Computed values

According to r²SCAN, Ni4TiGeO8 in F-43m has a mass density of 5.67 g/cm³, a decomposition energy (negative if stable) of 0 meV/atom and a cohesive energy per atom of 5.37 eV atom⁻¹.

According to r²SCAN, inverse spinel Mg2TiO4 in Imma has an elongation of the crystal's equilibrium form of 1.05, an equilibrium crystal shape (ECS) flatness of 1.011, a proportion of the equilibrium particle surface occupied by the dominant facet type of 39 %, an area-weighted mean surface energy from the Wulff construction of 1.21 J/m2, a formation energy at a particle size of 5 nm of -3.028 eV atom⁻¹ and an ECS sphericity of 0.88.

According to r²SCAN, ZrNi2Si2 in I4/mmm has an elongation of the crystal's equilibrium form of 1, an equilibrium crystal shape (ECS) flatness of 1.28, an area-weighted mean surface energy from the Wulff construction of 1.95 J/m2, a formation energy at a particle size of 5 nm of -0.629 eV atom⁻¹ and an ECS sphericity of 0.92.

At the the study of a defect (r2SCAN, against HSE06's band edges) level, O at an interstitial site in Ag3Sn2Ge3P6 in I-43m shows a ΔHf of the defect at EF = E_VBM + Eg/2 in its most favorable growth limit of 1.74 eV and a ΔEf of the interstitial (EF at mid-gap, μ of the pure element) of -1.42 eV.

At the RPA, on RPBE's structures level, the (001) surface of BaPt2Al in Pmmn shows a H adsorption energy (RPA) of -0.18 eV.

According to r²SCAN, a neutral missing Mg atom in Li2Mg2Ag5 in P-1 (under magnesium-rich conditions) has a defect formation energy of 1.11 eV.

At the HSE level, GdI3 in C2/m shows a computed direct band gap of 3.51 eV.

According to r2SCAN+rVV10, the (120) surface plane of ordered ZnSe0.8S0.2 in I-4 has an ionisation energy of 6.02 eV.

According to r2SCAN+rVV10, Y3Sn6N11 in P4bm has a formation energy of -0.30 eV atom⁻¹.

At the r²SCAN level, Hf4N3 in R-3m shows a mass density of 13.54 g/cm³, a decomposition energy (negative if stable) of 55 meV/atom, a cohesive energy per atom of 7.33 eV atom⁻¹ and a density of states at the Fermi level of 0.26 per eV per atom.

At the r²SCAN level, double perovskite Y2CoMnO6 shows a B0 of 195 GPa.

At the r²SCAN level, Sc7W12MoO48 in P1 shows a formation energy of -2.71 eV atom⁻¹.

At the r2SCAN+rVV10 level, ScNiZn in Cmcm shows a shear modulus G of 54 GPa and an E-modulus of 141 GPa.

At the r2SCAN+rVV10, averaged at 300 K level, α-Ge3N4 shows a mean hole effective mass mh* of 1.47 m_e.

According to r2SCAN+rVV10, Y10S19 in P42/n has a net magnetization of 0.00 μB per atom.

At the r2SCAN+rVV10 level, GaSb2Te2Cl4 in P-1 shows a formation energy of -0.84 eV atom⁻¹.

According to r2SCANh, Sm3Au3Sb4 in I-43d has an average volume per atom of 24.9 A^3/atom.

According to r2SCAN+rVV10, Ir2AsO6 in C2/m has an average volume per atom of 10.0 A^3/atom.

At the HSE06, as a correction to r2SCAN+rVV10 level, the (131) surface plane of Bi2TeO6 in Cmce (remark: about 1.8 eV less on a face of like energy; the crystal distorts in a learned potential) shows an E_vac − E_VBM (HSE06) of 7.48 eV and a depth of the HSE06 conduction band edge below the vacuum level at the most stable surface of 4.43 eV.

At the r²SCAN level, Cu3Au-type PdCu3 shows a mass density of 9.96 g/cm³, a decomposition energy (negative if stable) of -11 meV/atom, a cohesive energy per atom of 4.04 eV atom⁻¹ and a density of states at the Fermi level of 0.37 per eV per atom.

According to r²SCAN, Rh3BSb in P63/mmc has a net magnetization of 0.00 μB per atom.

At the HSEsol level, rock-salt PbTe in Fm-3m shows an average volume per atom of 33.4 A^3/atom. Experimentally, it has a volume of 33.73 Å³/atom (diffraction).

At the r2SCAN+rVV10 level, AgBiOS in P4/nmm shows a B0 of 92 GPa.

At the r²SCAN level, Al2SiO5 in Pnnm shows a B0 of 159 GPa. Measurements on Al2SiO5 (Pnnm) find a bulk modulus of 151 GPa (single crystal, single-crystal X-ray diffraction to 3.7 GPa).